Simulation summary

HSE06+D3 gives HfSSe<sub>5</sub>Sn<sub>2</sub> in P3m1 (+1.5% [1-100] uniaxial strain) a theoretical band gap of 1.32 eV.
DFT-HSE06 gives Al<sub>4</sub>BP<sub>5</sub> in I-4m2 a theoretical band gap of 1.75 eV.
DFT-PBEsol predicts that GaNi<sub>5</sub>P in P4/mmm ((100) biaxial strain, ε = +2%) has a theoretical band gap of 0.00 eV.
r²SCAN+D3(BJ) gives ordered TiI2.5Br0.5 in Amm2 (under biaxial strain of +1% in the (001) plane) an energy relative to the unstrained cell of 0.765 meV/atom and a mean in-plane stress, positive in tension of 0.421 GPa.
PET-OMat-S (machine-learned potential) gives CCo<sub>3</sub>Pu in Pm-3m a lowest optical phonon at the zone centre (negative if imaginary) of 68.17 cm⁻¹.
DFT-r2SCAN gives ordered GeTe<sub>0.5</sub>S<sub>1.5</sub> in C2 (+0.5% [010] uniaxial strain) an onset of strong absorption (10 per μm) of 2.498 eV, a reflectance at 589 nm of 25.62 %, a refractive index at 589 nm of 3.050, an extinction coefficient at 589 nm of 0.014, a refractive index at 193 nm of 1.991 and an extinction coefficient at 193 nm of 1.540.
DFT-PBEsol predicts that Pb2Mg2SSe3 in P4mm has a hole mass (harmonic mean over directions) of 0.319 m_e.
optB88-vdW gives silica in I4<sub>1</sub>/amd a volume of 8.8 Å³ per atom. In the lab, SiO2 (P3221) shows a volume of 12.55 Å³/atom (diffraction).
PBEsol+SOC gives AgGdOSe in P4/nmm a mean electron mass of 0.19 electron masses.
SCAN predicts that Au<sub>2</sub>O<sub>4</sub>Zn in I4<sub>1</sub>/a has a theoretical smallest direct gap of 1.652 eV.
evGW0@r²SCAN predicts that Ge<sub>2</sub>HgO<sub>5</sub> in P-1 has a theoretical smallest direct gap of 3.220 eV.
MACE-MPA-0 (machine-learned potential) gives NbMoW4CN5 in Pm an energy of formation of -0.35 eV per atom.